* Zr2PtNiSi4 [Pm, #6]: PBE enthalpy of formation -0.67 eV atom⁻¹
* α-cristobalite-like carbon dioxide: SevenNet-l3i5 (machine-learned potential) mean atomic volume 7.9 A^3/atom [observed: CO2 (Pa-3): volume = 14.82 Å³/atom (150 K, diffraction)]
* Nb2Mo4Co7 [R3m, #160]: r2SCAN (remark: doubtful) mean atomic volume 13.2 A^3/atom
* RuPtInSb [Cm, #8], +1.2% equibiaxial strain in (001): PBE mean atomic volume 20.0 A^3/atom